First-principles data

Formula  Symmetry  Case  Functional  Remark  Result  lab value
TaRhNi4  F-43m  +1% biaxial strain in the (111) plane  r2SCAN-L  -  density of states within about 0.2 eV of the Fermi level 1.109 states/eV per atom  -
germanium(II) selenide  P63/mmc  under 2 GPa  vdW-DF-cx  -  density of states within about 0.2 eV of the Fermi level 0.135 states/eV per atom  -
Hf2Co3Ni4  C2/m  -  optPBE-vdW  -  net moment 0.28 μB per atom  -
AgZn5  Cmmm  uniaxial strain ε = -1.5% along [010]  DFT-r2SCAN  -  volume 14.5 Å³ per atom  -
Hg3SeTe2  I-4m2  under 2 GPa  DFT-r2SCAN  without LO-TO splitting  top optical phonon 157 cm⁻¹  -
Ag3BiTe4  C2/m  -  DFT-PBEsol  -  density of states within about 0.2 eV of the Fermi level 0.385 states/eV per atom  -
YPd6Sb  P4/mmm  uniaxial strain ε = -1.2% along [001]  DFT-PBEsol  -  volume 16.2 Å³ per atom  -
WRu6Ti5  Cmmm  in the WRu6Al5 lattice  DFT-r2SCAN  -  elastic Debye temperature 510.9 K  -
Sc3Tl  Pm-3m  -  vdW-DF-cx  -  elastic constant C44 37.57 GPa; Poisson's ratio (Hill average) 0.300; longitudinal speed of sound in a polycrystal 4.145 km/s; transverse speed of sound in a polycrystal 2.215 km/s; elastic Debye temperature 260.8 K  -
CaCuF6  C2/m  -  DFT-r2SCAN  -  density of states within about 0.2 eV of the Fermi level 0.226 states/eV per atom; spin polarisation near the Fermi level 99.98 %; largest spin moment on one atom 0.622 μB  -
WP  Fm-3m  -  HSEsol  doubtful: it includes the strain energy of another functional's geometry  energy relative to the Pnma structure 954.0 meV/atom  -
CsSrBi  P4/nmm  under 3 GPa  HSEsol  -  calculated band gap 1.62 eV  -
Au2ScInS4  P2221  -  DFT-PBEsol  doubtful: it relaxed to a cell whose proportions differ from the given one's by over 8%  calculated smallest direct gap 1.185 eV  -
wurtzite-stannite Cu2HgGeS4  Pmn21  +2.25% biaxial strain in the (010) plane  MACE-MPA-0 (machine-learned potential)  -  volume 21.0 Å³ per atom  unstrained Cu2HgGeS4 (I-42m): volume 19.84 Å³/atom (diffraction)
SrB2PbO6  R-3  -  DFT-PBEsol  -  volume 12.6 Å³ per atom  -
CaGa2  P6/mmm  -  DFT-PBEsol  -  density of states within about 0.2 eV of the Fermi level 0.434 states/eV per atom; mean Fermi velocity 7.127 10⁵ m/s  -